Q: What does r²SCAN give for cubic ordered Hf0.5Ti0.5Fe in Fm-3m?
A: The total magnetic moment per atom is 0.00 μ_B/atom.

Task: estimate the r²SCAN+rVV10 result for rhombohedral InSe2Y(0001) surface in R-3m.
Answer: surface energy σ 0.23 J/m²

Q: What does r²SCAN+rVV10 give for hexagonal Na2NbTaTe4 in P-6m2?
A: The heat of formation is -0.70 eV/atom.

Q: What does r²SCAN+rVV10 give for K2Sc9Te10 in P-3m1?
A: The density is 4.89 g/cm3, the E_compound − E_competing phases is 37 meV per atom, the cohesive energy per atom is 4.40 eV/atom and the electronic DOS g(EF) is 0.57 per eV per atom.

Q: What does r²SCAN give for orthorhombic Ni2TiZr2(110) surface in Pnnm (without spin polarization)?
A: The work function is 3.36 eV.

Experimentally, NbP (I41md) has a bulk modulus of 207 GPa (synchrotron XRD in a diamond anvil cell).
Q: What does r²SCAN give for hexagonal NbP in P63/mmc?
A: The compression modulus is 190 GPa.

Task: estimate the r²SCAN result for monoclinic O15Ti8 in C2/m.
Answer: density 4.02 g/cm3, E_compound − E_competing phases 13 meV per atom, cohesive energy per atom 6.75 eV/atom and electronic DOS g(EF) 0.15 per eV per atom

Task: estimate the r²SCAN+rVV10 result for orthorhombic BBiHf7O32Si7 in Pmm2.
Answer: total magnetic moment per atom 0.00 μ_B/atom

Task: estimate the DD-RSH-CAM with spin-orbit coupling result for monoclinic Ag2In2STe3 in C2.
Answer: computed energy gap 1.17 eV

Task: estimate the r²SCAN result for triclinic CuNb7O21ScTc in P1.
Answer: modulus of rigidity (G) 86 GPa and Young's modulus of elasticity 226 GPa

Task: estimate the r²SCANh result for triclinic ILa7NaO32Ta7 in P1.
Answer: V/N 13.6 A^3/atom

Task: estimate the r²SCAN result for monoclinic Ga2N8SiSn2Zn3 in Pc.
Answer: total magnetic moment per atom 0.00 μ_B/atom

When NaBiO3 (R-3) is measured, the volume is 14.31 Å³/atom (diffraction).
Task: estimate the HSE result for ilmenite NaBiO3 in R-3.
Answer: V/N 14.4 A^3/atom

Q: What does r²SCAN give for hexagonal Co2GeZr in P63/mmc?
A: The total magnetic moment per atom is 0.00 μ_B/atom.

Q: What does r²SCAN+D4 give for orthorhombic GeSe in Pca21?
A: The sliding energy barrier is 1.10 meV Å⁻².

Task: estimate the G0W0@r²SCAN (with r²SCAN's spin-orbit coupling added) result for orthorhombic AlAsGeO6 in Pmn21.
Answer: computed direct bandgap Eg,dir (G0W0 with SOC) 4.19 eV and computed direct QP gap minus fundamental QP gap (G_0W_0, SOC included) 0.00 eV

Q: What does r²SCAN give for triclinic Co3Ni2Pt in P-1?
A: The compression modulus is 223 GPa.

Q: What does r²SCAN give for Sc9Ti2Ta2C11 in P1?
A: The density is 5.19 g/cm3, the cohesive energy per atom is 6.76 eV/atom and the electronic DOS g(EF) is 0.029 per eV per atom.

Task: estimate the HSE06+D3 result for rhombohedral ordered Ga0.5Al0.5Sb in R3m.
Answer: heat of formation -0.18 eV/atom

Q: What does r²SCAN give for orthorhombic GeLaN3Sc4 in Cmcm?
A: The density is 4.90 g/cm3, the cohesive energy per atom is 5.95 eV/atom and the electronic DOS g(EF) is 0.329 per eV per atom.

Task: estimate the HSE06+D3 result for monoclinic CdClHOSe3Zn3 in P21/m.
Answer: V/N 20.0 A^3/atom

Q: What does r²SCAN give for trigonal Al6Pd2Pt in P-3m1?
A: The heat of formation is -0.74 eV/atom.

Q: What does r²SCAN+rVV10 give for monoclinic Pt18Te17 in Cm?
A: The total magnetic moment per atom is 0.00 μ_B/atom.

Task: estimate the r²SCANh result for TiSi2O6 in C2/c.
Answer: computed energy gap 4.88 eV

Task: estimate the GGA-PBEsol result for rhombohedral CInNb2 in R-3m.
Answer: heat of formation -0.45 eV/atom

Task: estimate the r²SCAN result for rhombohedral AlO3Pm in R-3c.
Answer: compression modulus 209 GPa

Task: estimate the r²SCAN result for tetragonal Hf2Pb2Ru(001) surface in I4/mmm.
Answer: work function 4.59 eV

Q: What does DD-RSH-CAM with spin-orbit coupling give for InBF4 in Pnma?
A: The computed energy gap is 7.00 eV.

Q: What does r²SCAN give for Ta2CCl in R-3m?
A: The modulus of rigidity (G) is 45 GPa and the Young's modulus of elasticity is 112 GPa.

Task: estimate the r²SCANh result for Mg3Zn12SnSe16 in I-43m.
Answer: heat of formation -0.93 eV/atom

Task: estimate the r²SCAN result for tetragonal NNi2Ta3W in I41/amd.
Answer: density 15.20 g/cm3, E_compound − E_competing phases 70 meV per atom, cohesive energy per atom 7.11 eV/atom and electronic DOS g(EF) 0.23 per eV per atom

Task: estimate the r²SCAN result for MnIrB2 in Amm2.
Answer: total magnetic moment per atom 0.83 μ_B/atom